[r²SCAN] CuGe₄P₃ (No. 25): calculated band gap = 0.0 eV
[r2SCAN+rVV10] bismuth manganese telluride (Bi₄MnTe₄) (No. 166): formation energy = -0.3 eV per atom
[r²SCAN] NiGeO₃ (No. 148): shear modulus = 105 GPa, Young's modulus = 271 GPa
[PBEsol+DMFT at 600 K with a fixed double counting, paramagnetic] ScMn4P2 (P42/mnm), double counting: fixed, kelvin: 600: paramagnet's gap by DMFT = 0.0 eV, mass enhancement by DMFT = 2.7, electronic heat capacity coefficient γ by DMFT, per formula unit = 56.2 mJ/(mol K²), paramagnet's largest lasting local moment along one axis by DMFT = 1.3 μB, largest instantaneous local moment along one axis by DMFT = 2.42 μB
[r2SCANh] copper zinc titanium sulfide (Cu₂ZnTiS₄) (No. 82): formation energy = -0.9 eV per atom
[r²SCAN] thallium copper manganese telluride (TlCuMnTe₂) (No. 9): volume = 28 Å³ per atom
[r²SCAN] ReCoIr4 (Amm2): bulk modulus = 347 GPa
[r2SCAN+rVV10] Ti(N₃)Cl₃ (No. 2): volume = 20 Å³ per atom
[r²SCAN] BaFeGe₂O₆ (No. 139): volume = 15 Å³ per atom
[r²SCAN] CsRaBiThO₆ (No. 129): density = 8.59 g/cm³, cohesive energy = 5.23 eV/atom
[r2SCAN+U] iron vanadium oxide (FeVO₄) (No. 82): largest atomic moment = 3.78 μB, magnetisation = 0.00 T, lead of parallel spins over the best other order = -19 meV per magnetic atom [experiment: FeVO4 (P-1): ordered moment 4.51 μB (for Fe, the largest of three sites, along the ellipse's major axis, at 2 K, by neutron diffraction)]
[r²SCAN] cesium thallium oxide (CsTlO₂) (No. 166): formation energy = -1.0 eV per atom
[GGA-PBE] Ni₉Se₆S₂ (No. 225): density = 6.26 g/cm³, energy above competing phases = 4 meV/atom, cohesive energy = 4.11 eV/atom, states at Fermi level = 1.04 per eV per atom
[GGA-PBE] V3B4P (P-6m2): net magnetic moment = 0.0 μB per atom
[r²SCAN] Pt₃In₂ intermetallic (No. 194): formation energy = -0.6 eV per atom
[GGA-PBEsol] ErScCuZn intermetallic (No. 129): formation energy = -0.3 eV per atom
[r²SCAN] lithium iron tin germanide (LiFe₆Sn₂Ge₄) (No. 191): largest atomic moment = 2.57 μB, magnetisation = 0.00 T, size of the spin polarisation at Fermi level = 0.0 %, lead of parallel spins over the best other order = -42 meV per magnetic atom
[the learned potential PET-MAD, at its own relaxed structure and not DFT's] sodium indium selenide (Na₅InSe₄) (No. 23): volume by a learned potential = 28.04 Å³ per atom, formation energy by a learned potential = -1.161 eV per atom, energy above rivals by a learned potential = 41 meV per atom
[r2SCAN+rVV10] NaAuBr4 (P-1): volume = 29 Å³ per atom
[r2SCAN+U] Li4CoO3(O2) (C2/m): volume = 8 Å³ per atom
[HSE] MgAl2TiO6 (R3): calculated band gap = 5.3 eV
[HSE] rubidium lutetium telluride (RbLuTe₂) (No. 166): calculated band gap = 2.1 eV
[r2SCAN linear response, Monte Carlo] O3-NaTiO₂: Néel temperature by linear response = 236 K
[GGA-PBE] potassium copper niobium sulfide (KCu₂NbS₄) (No. 40): formation energy = -0.9 eV per atom
[r2SCAN+U+rVV10] layered Li2MnO3 (C2/m): largest atomic moment = 2.60 μB, magnetisation = 0.00 T, lead of parallel spins over the best other order = -1 meV per magnetic atom [experiment: ordered moment 2.345 μB (for Mn, 6 K, neutron powder diffraction)]
[r2SCAN+U] Rb2NiPdF6 (R-3m): volume = 16 Å³ per atom
[r2SCAN+rVV10] rubidium magnesium tin selenide (Rb₂MgSnSe₄) (No. 121): net magnetic moment = 0.0 μB per atom
[GGA-PBEsol] Ba3AsI3 (I4132): mean linear thermal expansion at 300 K in the full quasi-harmonic approximation by PBEsol = 19.2 10⁻⁶/K, share of the other modes' expansion at 300 K that stiffening modes cancel, by PBEsol = 4 %
[r²SCAN] TmIr (Pm-3m), element: H (remark: 4f levels left out): mean binding energy of H in the voids = 0.25 eV per atom, swelling on filling with H = 37.0 %, H atoms taken up per formula unit = 3, energy above rivals once filled with H = 17 meV per atom
[r2SCAN+rVV10] potassium bismuth bromide (K₃Bi₂Br₉) (No. 1): volume = 35 Å³ per atom
[GGA-PBE] HoLu(BO₃)₂ (No. 2): density = 6.80 g/cm³, energy above competing phases = 28 meV/atom
[r²SCAN] SrPb₃ intermetallic (No. 221): volume = 31 Å³ per atom [experiment: SrPb3 (P4/mmm): volume 30.84 Å³/atom (diffraction)]